With r2SCAN meta-GGA, we obtain for Cu2Ga2Se3S (space group C2) a bulk modulus B0 of 73 GPa.
With r2SCAN meta-GGA, we obtain for V5GaC2 (space group Immm) a bulk modulus B0 of 230 GPa.
Calculations on the (130) surface of Zr2Fe2Ni5 (space group C2/m) with r2SCAN meta-GGA yield a workfunction of 4.1 eV.
In the lab, InNTi2 (P63/mmc) shows a density of 6.54 g/cm³ (theoretical density from lattice parameters). Calculations on InNTi2 MAX phase with r2SCAN+rVV10 yield a theoretical density of 6.58 g/cm^3, a decomposition energy (negative if stable) of -54 meV per atom, a cohesive energy Ec of 5.58 eV atom⁻¹ and a density of states at the Fermi level of 0.53 per eV per atom.
Calculations on AlAu2Ca (space group Pnma, #62) with r2SCAN meta-GGA yield a volume per atom of 20 Å³/atom.
With r2SCAN meta-GGA, we obtain for Al4Ga2O9 (space group C2/m, #12) a high-frequency dielectric constant ε∞ (r2SCAN) of 3.21.
With r2SCAN, with independent particles, we obtain for N10Sc5Zr4 (space group C2/m, #12) an Im(ñ) of the film at 248 nm of 1.20 and a thin-film refractive index (n) at λ = 248 nm of 2.59.
Calculations on MoO6Sc2 (space group P4_2/mnm, #136) with perturbation theory (r2SCAN) yield an electronic relative permittivity εel provided to AMSET of 5.7.
With Boltzmann equation in r2SCAN+rVV10, we obtain for GdSbTe3 (space group R3m) (remark: without scattering by spins) a ratio of κL in the most conductive direction to that in the least conductive at 300 K (Boltzmann transport, r²SCAN) of 2.85, a minimum principal component of κph(300 K) from the BTE at the r²SCAN level of 0.97 W/m·K and an average κ_lat (r2SCAN+vdW, 300 K) of 2.17 W/m·K.
Calculations on BiSc3Te2 (space group Immm, #71) with first-order quasi-harmonic phonons in HSE06 (with r2SCAN's k-mesh correction) yield a V(300 K) from first-order QHA with HSE06 of 26.02 Å³/atom and a HSE06 share of the thermal expansion from γ > 0 modes offset by γ < 0 modes at 300 K of 1 %.
Calculations on Nb4As3 (space group Cmcm) with r2SCAN+rVV10 yield a formation energy per atom of -0.7 eV atom⁻¹.
Calculations on CuGaSTe (space group Cc, #9) with AMSET without the carriers' screening of phonons (r2SCAN's bands fitted to HSE06's, with spin-orbit coupling) yield an AMSET-calculated hole mobility μh at 600 K of 43 cm² V⁻¹ s⁻¹, a (S²σ)_max for hole doping (AMSET, T = 600 K) of 20.5 μW/(cm K²), a p-type Seebeck coefficient S (10¹⁹ cm⁻³, 600 K, AMSET) of 369 uV/K, a ZT_max (p-type, T = 600 K, κph assumed) of 0.63, an AMSET hole mobility along the second-best axis at 600 K of 35 cm² V⁻¹ s⁻¹ and a polar optical phonon scattering rate of holes in the pure crystal at 600 K of 55.7 per ps.
As measured, Ga2S3 (Cc) has a highest zone-centre phonon of 407 cm⁻¹ (powder, Raman scattering). Calculations on monoclinic Ga2S3 with a learned potential, harmonic, on a structure that the potential relaxed and DFT didn't yield a lowest Γ-point optical phonon frequency from a machine-learned potential (negative if imaginary) of 75 cm-1, a ML-potential frequency of the top Gamma-point phonon excluding the LO shift of 412 cm-1, a lowest cell-doubling zone-boundary phonon frequency (MLIP, imaginary modes shown as negative) of 54 cm-1, a largest imaginary phonon frequency from a machine-learning potential (given as negative, 0 if none) of 0 cm-1, an upper limit of the phonon spectrum predicted by an ML potential of 449 cm-1 and an average vibrational frequency calculated with a machine-learned force field of 236 cm-1.
Calculations on YbF2 (space group P42/mnm) with r2SCAN meta-GGA yield a magnetization M of 0.0 μ_B/atom.
With r2SCAN, from the Fermi surface, we obtain for ZrNb2C2 (space group R-3m) a directionally averaged Drude plasma energy of 3.66 eV.
With r2SCAN meta-GGA, we obtain for a (100)-oriented rock salt SbY surface a surface energy σ of 0.6 J m-2.
Calculations on GaSiTa3 (space group Cmmm, #65) with the Boltzmann equation for a metal (on r2SCAN's electron-phonon coupling, with PBEsol's spin-orbit correction) yield an electronic mean free path ℓ at T = 300 K from r²SCAN, with any spin–orbit coupling correction included of 8.4 nm, an intrinsic (phonon-limited) resistivity ρe-ph at T = 300 K (r²SCAN plus SOC correction, if any) of 43.58 μΩ·cm, a line resistivity at 8 nm linewidth and 300 K (square cross-section, r2SCAN with any spin-orbit coupling correction) of 75.3 μΩ·cm, a Drude momentum relaxation time of electrons at 300 K in r2SCAN, with any spin-orbit coupling correction included of 17.1 fs, a ρ_max/ρ_min over crystal directions of 1.23 and a phonon-limited resistivity along the most conductive direction at 300 K of 40.16 μΩ·cm.
Calculations on Cl4Nb (space group C2/m, #12) with r2SCAN+rVV10 yield a calculated min. direct gap of 1.25 eV.
With r2SCAN+rVV10, we obtain for the (20-1) surface of Bi2SbSe4 (space group C2/m) a workfunction of 4.0 eV.
Calculations on HgHfS2 (space group R-3m) with r2SCAN+D4 yield a calculated E_gap of 0.4 eV.
Calculations on Ba3Hf2O7 (space group I4/mmm) with r2SCAN meta-GGA yield a r2SCAN Boltzmann-transport lattice thermal conductivity κl along the best-conducting direction at 300 K of 5.10 W/m·K.
With r2SCAN+U, we obtain for Ni3O9Sr4 (space group P321, #150) (remark: the magnetic order is undecided) a magnetization M of 0.0 μ_B/atom.
With phonons alone in r2SCAN, at 300 K, we obtain for GaS3Sc4 (space group Cmmm, #65) (spin-orbit: if heavy) an intrinsic (phonon-limited) resistivity ρe-ph at T = 300 K (r²SCAN plus SOC correction, if any) of 31.32 μΩ·cm and an electronic mean free path ℓ at T = 300 K from r²SCAN, with any spin–orbit coupling correction included of 6.6 nm.
Calculations on Ca4O9Ta2 (space group P-3c1, #165) with HSE06 hybrid DFT yield a formation energy per atom of -3.1 eV atom⁻¹.
Calculations on O12UY6 (space group R-3, #148) with HSE06 hybrid DFT yield an a-axis lattice thermal conductivity at 300 K (BTE, HSE06) of 4.40 W/m·K, a lattice contribution to the thermal conductivity along b at 300 K (Boltzmann transport, HSE06 hybrid functional) of 4.40 W/m·K, a c-axis κl at T = 300 K obtained by solving the BTE at the HSE06 level of 5.47 W/m·K, a MFP below which phonons contribute 50% of κ_lat at 300 K (HSE06, BTE) of 44.9 nm, a HSE06-BTE average κ_lat at 300 K with no isotope scattering of 4.76 W/m·K and a fraction of the scattering of heat-carrying phonons arising from four-phonon (4ph) processes in an HSE06 Boltzmann transport calculation at 300 K of 13.0 %.
With r2SCAN meta-GGA, we obtain for Tb5AsSe5 (space group C2/m) an electrical resistivity at 300 K of 28 μΩ·cm.
Calculations on OSb2Se2 (space group P4/nmm, #129) with HSE06+D3 yield a calculated min. direct gap of 0.06 eV, a theoretical density of 6.62 g/cm^3 and a decomposition energy (negative if stable) of 89 meV per atom.
With r2SCAN+rVV10, we obtain for TmPdP (space group Pnma) a theoretical density of 9.95 g/cm^3, a decomposition energy (negative if stable) of -25 meV per atom and a density of states at the Fermi level of 0.02 per eV per atom.
Calculations on Al2Cu2SSe3 (space group C2, #5) with strained cells' stresses (r2SCAN) yield a longitudinal elastic constant cl (input to AMSET) of 120 GPa.
With HSEsol, of the electrons alone, at long wavelengths, we obtain for chalcopyrite As2BeSn (space group I-42d, #122) a birefringence magnitude of 0.097 and a RI of 3.300.
With r2SCAN+U, we obtain for KMn3O6 (space group C2/c, #15) a theoretical density of 3.51 g/cm^3 and a decomposition energy (negative if stable) of 8 meV per atom.
With Boltzmann equation in r2SCAN+rVV10, we obtain for S3SnSr (space group Pnma, #62) a coherence fraction κC/(κP + κC) at 300 K from r2SCAN BTE calculations of 8.00 %, a ratio of κL in the most conductive direction to that in the least conductive at 300 K (Boltzmann transport, r²SCAN) of 2.26, a minimum principal component of κph(300 K) from the BTE at the r²SCAN level of 1.81 W/m·K, a mean relative phonon linewidth at 300 K (BTE, r2SCAN) of 2.20 % and an average lattice thermal conductivity at 300 K from the Boltzmann transport equation with r2SCAN of 2.63 W/m·K.